Calculated properties

When monoclinic MnBr<sub>2</sub> [C2/m, #12] is calculated with MS1, the largest local magnetic moment (spin contribution) is 4.523 Bohr magnetons. Experimentally, MnBr2 (CdI2 type, P-3m1) has an ordered moment of 5 μB (for Mn). When AcCuF6 [R-3m] is calculated with TASK (remark: not the ground state), the largest local magnetic moment (spin contribution) is 1.178 Bohr magnetons. When trigonal Cs<sub>2</sub>NaCrI<sub>6</sub> [P-3m1, #164] is calculated with hybrid DFT (HSE06), the largest local magnetic moment (spin contribution) is 3.233 Bohr magnetons. When cubic Ag<sub>2</sub>ReCl<sub>6</sub> [Fm-3m, #225] is calculated with DFT-PBEsol, the largest local magnetic moment (spin contribution) is 2.233 Bohr magnetons. When β-O [R-3m, #166] is calculated with HSE06+D3(BJ), the largest local magnetic moment (spin contribution) is 0.831 Bohr magnetons and the relative total energy (C2/m phase taken as zero) is 3.46 meV per atom. We ran hybrid DFT (HSE06) on tetragonal RbMnCl<sub>3</sub> [P4/mbm, #127] (ferromagnetic alignment) and found that its largest local magnetic moment (spin contribution) is 4.591 Bohr magnetons. In the lab, RbMnCl3 (phase not stated) shows an ordered moment of 3.9 μB (for Mn, 4.2 K, from (100)+(003)+(101) magnetic lines, neutron diffraction). We ran LDA+U on CsInVCl6 [P312] (spins 90° spiral) and found that its largest local magnetic moment (spin contribution) is 2.376 Bohr magnetons and its total energy difference ΔE relative to the FM-initialised state is 0.005 meV per V atom. We ran hybrid DFT (HSE06) on orthorhombic VTe [Cmcm, #63] (+2% biaxial strain parallel to (001), zero out-of-plane strain) and found that its largest local magnetic moment (spin contribution) is 2.455 Bohr magnetons. When rhombohedral MnPtTe [R3m, #160] (-1.5% strain along [1-100], no Poisson relaxation) is calculated with hybrid DFT (HSE06), the largest local magnetic moment (spin contribution) is 4.410 Bohr magnetons. When rhombohedral OsTlBr<sub>6</sub> [R-3m, #166] (constrained to the OsTlCl<sub>6</sub> lattice) is calculated with DFT (LDA), the largest local magnetic moment (spin contribution) is 1.023 Bohr magnetons. We ran DFT (r2SCAN) on rhombohedral Fr<sub>2</sub>Ni<sub>2</sub>Br<sub>3</sub>Cl<sub>3</sub> [R-3m, #166] and found that its largest local magnetic moment (spin contribution) is 1.664 Bohr magnetons. When Np3Te4 [I-43d] is calculated with vdW-DF2, the largest local magnetic moment (spin contribution) is 4.122 Bohr magnetons. When monoclinic CrSeBr [C2/m, #12] (magnetic ordering: UUD) is calculated with DFT-PBEsol, the largest local magnetic moment (spin contribution) is 3.170 Bohr magnetons and the E − E(FM start) is 88.93 meV per Cr atom. We ran PBE0-1/3 on rhombohedral Ag<sub>2</sub>MnSeO<sub>6</sub> [R3, #146] and found that its largest local magnetic moment (spin contribution) is 3.020 Bohr magnetons and its median optical transition energy is 8.522 eV. We ran MS0 on hexagonal W<sub>3</sub>VSe<sub>8</sub> [P-6m2, #187] (+1.6% (10-10) biaxial strain) and found that its largest local magnetic moment (spin contribution) is 1.140 Bohr magnetons. When Eu3SnZnTe5 [R3m] (+3% biaxial strain in the (0001) plane, other dimensions held) is calculated with DFT (r2SCAN), the largest local magnetic moment (spin contribution) is 6.947 Bohr magnetons, the energy relative to the unstrained structure is 15.06 meV per atom and the mean in-plane stress σ<sub>∥</sub> (positive = tensile) is 2.330 GPa. We ran hybrid DFT (HSE06) on orthorhombic Ca<sub>3</sub>NiN<sub>3</sub> [Cmcm, #63] and found that its largest local magnetic moment (spin contribution) is 0.562 Bohr magnetons. When beta-Pu<sub>2</sub>O<sub>3</sub> (under uniaxial strain of +2.4% in the [11-20] direction) is calculated with r2SCAN+SOC, the largest local magnetic moment (spin contribution) is 4.811 Bohr magnetons and the maximum on-site orbital magnetic moment (absolute value) is 1.527 Bohr magnetons. Measurements on unstrained Pu2O3 (P-3m1) find an ordered moment of 0.6 μB (powder, for Pu, neutron diffraction below the Neel temperature of 19 K). We ran hybrid DFT (HSE06) on tetragonal PrSeCl [P4/nmm, #129] (constrained to the PrTeCl lattice) and found that its largest local magnetic moment (spin contribution) is 1.916 Bohr magnetons. When Pb3NiO4 [R-3c] is calculated with hybrid DFT (HSE06), the largest local magnetic moment (spin contribution) is 1.506 Bohr magnetons. When monoclinic NiGa<sub>2</sub>S<sub>4</sub> [C2/m, #12] is calculated with GAM, the largest local magnetic moment (spin contribution) is 1.158 Bohr magnetons. When Hf2Zr2CrN5 [Immm] (spins alternating (110) planes) is calculated with hybrid DFT (HSE06), the largest local magnetic moment (spin contribution) is 2.561 Bohr magnetons. We ran HSE06+D3(BJ) on orthorhombic ErSeBr [Pmmn, #59] (constrained to the ErSeI lattice) and found that its largest local magnetic moment (spin contribution) is 2.995 Bohr magnetons. When Ni2SiO4 [Fd-3m] (+3% biaxial strain in the (001) plane) is calculated with hybrid DFT (HSE06), the largest local magnetic moment (spin contribution) is 1.722 Bohr magnetons. Measurements on unstrained Ni2SiO4 (Pnma) find an ordered moment of 2.03 μB (for Ni, 2 K, neutron powder diffraction).